We ran DFT-HSE06 on a Ba-for-Ca substitution (Ba_Ca) in antiperovskite Ca3SnO (1 in 21) and found that its theoretical widest DOS gap near the Fermi level EF is 0.234 eV and its theoretical energy separation between the highest filled and lowest empty states is 0.234 eV.
When a Zn-for-In substitution (Zn_In) (site 1 of 8) in In4P3As (Pm) (1 in 16) is calculated with DFT-r2SCAN, the theoretical widest DOS gap near the Fermi level EF is 0.775 eV and the theoretical energy separation between the highest filled and lowest empty states is 0.000 eV.
We ran DFT-HSE06 on a Ge-for-Sn substitution (Ge_Sn) in copper zinc tin sulfide (P-42c) (1 in 4) and found that its theoretical widest DOS gap near the Fermi level EF is 1.518 eV and its theoretical energy separation between the highest filled and lowest empty states is 1.518 eV.
When Al4CN2O (I-42m) is calculated with DD-r2SCANH, the theoretical widest DOS gap near the Fermi level EF is 3.855 eV and the theoretical energy separation between the highest filled and lowest empty states is 3.855 eV.
Measurements on undoped GeO2 (hexagonal, quartz type, P3121) find a band gap of 6.6 eV. We ran DFT (LDA) on a Bi-for-Ge substitution (Bi_Ge) in α-quartz germania (1 in 9) and found that its theoretical widest DOS gap near the Fermi level EF is 1.991 eV and its theoretical energy separation between the highest filled and lowest empty states is 0.161 eV.
When undoped MoO3 (α, orthorhombic) is measured, the band gap is 3.0 eV (bulk, approximate value). When Ir substituting for Mo (site 1 of 2) in beta′-MoO3 (P21/c) (1 in 8) is calculated with RS-DDH, the theoretical widest DOS gap near the Fermi level EF is 1.421 eV, the theoretical energy separation between the highest filled and lowest empty states is 1.421 eV, the net spin magnetic moment per cell is 3 μB and the highest spin magnetic moment among all atomic sites is 1.063 μB.
We ran DFT-HSE06 on RbLiBr2 (Immm) and found that its theoretical widest DOS gap near the Fermi level EF is 5.409 eV and its theoretical energy separation between the highest filled and lowest empty states is 5.409 eV.
When a neutral Te-site vacancy (V_Te) in TeAsI (P2_1/m) (24-atom cell) is calculated with HSE06+D3(BJ), the theoretical widest DOS gap near the Fermi level EF is 1.399 eV and the theoretical energy separation between the highest filled and lowest empty states is 1.399 eV.
When a neutral C vacancy (site 1 of 2) in Sc2C3N6 (C2/m) (33-atom cell) is calculated with DFT-PBEsol, the theoretical widest DOS gap near the Fermi level EF is 1.580 eV and the theoretical energy separation between the highest filled and lowest empty states is 0.000 eV.
Experiment gives undoped CuAlSe2 (I-42d) a band gap of 2.67 eV (295 K). When a Sb-for-Al substitution (Sb_Al) in chalcopyrite copper aluminium diselenide (1 in 8) is calculated with evGW0@r2SCAN, the theoretical widest DOS gap near the Fermi level EF is 1.421 eV and the theoretical energy separation between the highest filled and lowest empty states is 1.421 eV.
When Al8N7P (Cm) is calculated with DFT-HSE06, the theoretical widest DOS gap near the Fermi level EF is 1.400 eV and the theoretical energy separation between the highest filled and lowest empty states is 1.400 eV.
When a Pd-for-Ge substitution (Pd_Ge) in zirconium germanate (I4_1/a) (1 in 4) is calculated with MS2, the theoretical widest DOS gap near the Fermi level EF is 1.967 eV and the theoretical energy separation between the highest filled and lowest empty states is 1.967 eV.